orthorhombic W2MoSi6 in C222, No. 21, neutral silicon-site vacancy (VSi) (next to 1 Mo, 5 Si and 4 W), 36-atom cell, from the pure elements by PBEsol => defect formation energy 1.4 eV
Janus SnSSe in P3m1, sheet, 1 layer by HSE06@PBE => calculated band gap 1.6 eV; vs measured: SnSSe (alloy, P-3m1): band gap 1.59 eV (nanostructure, diffuse reflectance)
monoclinic Ti2PdNiSi4 in Pm, No. 6, neutral titanium-site vacancy (VTi) (11-fold site), 32-atom cell, from the pure elements by r²SCAN (remark: doubtful: it includes the strain energy of another functional's geometry) => defect formation energy 2.4 eV
orthorhombic NbW(010) surface in Cmme, No. 67, 6.9 Å film by PBEsol => calculated band gap 0.0 eV
cubic MgZnSc4N4F4 in F-43m, No. 216 by PBE => density 3.583 g/cm³, mean distance to the nearest neighbour 2.058 Å, lattice constant a 9.063 Å, mean distance from Mg to its 4 nearest neighbours 2.032 Å, mean distance from Zn to its 4 nearest neighbours 2.130 Å
wurtzite InSb in P63mc, (11-20) surface, 9.4 Å film by PBEsol => ionization energy 4.8 eV; vs measured: InSb (F-43m): ionisation energy 4.77 eV
Fe3Ge in Pm-3m, (111) surface, 6.2 Å film by PBE => net moment 1.7 μB/atom
CsRbSnI2Br4 in I-4m2 by PET-OMAD-S (machine-learned potential) => volume 37 Å³/atom
tetragonal Si5C in I-4m2, No. 119, nitrogen atom occupying a carbon lattice site (NC), 1 in 5 by r²SCAN (remark: doubtful: it includes the strain energy of another functional's geometry) => substitution energy -0.2 eV
hexagonal niobium diselenide in P6_3/mmc, No. 194 by PET-OMat-S (machine-learned potential) (remark: doubtful: it includes the strain energy of another functional's geometry) => energy of formation -0.8 eV/atom
monoclinic GaAl5P4Sb2 in Cm, No. 8, magnesium atom occupying an aluminum lattice site (MgAl) (site 3 of 5), 20% Mg by LDA (remark: doubtful) => net spin moment of the cell 0.000 μB, largest spin moment on one atom 0.000 μB
rhombohedral PtIr in R-3m, No. 166 by PET-OMAD-S (machine-learned potential) => volume 15 Å³/atom
rhombohedral Co3PdGeSi3 in R3, No. 146, aluminum atom occupying a cobalt lattice site (AlCo), 16.7% Al by r²SCAN (remark: doubtful: the average over energy may be far from the value at the Fermi level itself, and can even change the other way) => density of states within about 0.4 eV of the Fermi level 0.376 states/eV per atom
monoclinic Hf3Nb2C5 in C2/m, No. 12, neutral carbon-site vacancy (VC) (site 2 of 3), 30-atom cell by r²SCAN => mean outward shift of the defect site's first shell of neighbours 0.091 Å, largest shift of a host atom 0.091 Å
Hf4PtS8Se2, 2D sheet by RPBE => ionization energy 6.0 eV
rhombohedral MnBi2Te4 in R-3m, No. 166, 2D sheet, 1 layer by r²SCAN+rVV10 => largest spin moment on one atom 4.341 μB
B4 magnesium oxide(11-20) surface, 8.3 Å film by HSE06 => ionization energy 6.7 eV; vs measured: MgO (Fm-3m): ionisation energy 6.7 eV (MIES)
trigonal CaAl2Si2(11-20) surface in P-3m1, No. 164, 4.1 Å film by PBEsol => mean distance to the nearest neighbour 2.560 Å, distance between the film's outermost nuclei 2.431 Å, shortest distance between two atoms 2.460 Å
rhombohedral Ta2Si3C5 in R3m, No. 160 by PET-OMAD-S (machine-learned potential) => energy of formation 0.0 eV/atom
cubic WSBr in F-43m, No. 216, rhenium atom occupying a tungsten lattice site (ReW), 1 in 8 by PBE => substitution energy 1.0 eV
Cu3Au-type Au3Li(111) surface, 4.6 Å film by LDA (remark: doubtful) => density of states within about 0.2 eV of the Fermi level 0.259 states/eV per atom
W2Mo2Te7Se, 2D sheet by PBEsol => density of states within about 0.4 eV of the Fermi level 0.257 states/eV per atom, energy of mixing from WMoTe4 and WMoSe4 as such sheets -6.046 meV/atom
zinc sulfide, film with its surfaces parallel to the (10-10) planes, about 10 Å thick, with O for the outermost S by HSE06@PBE => calculated smallest direct gap 2.749 eV
monoclinic Hf2Ta3NbC6 in Pm, No. 6, neutral hafnium-on-tantalum antisite (HfTa) (site 3 of 3), 24-atom cell by vdW-DF2 => density of states within about 0.4 eV of the Fermi level 0.274 states/eV per atom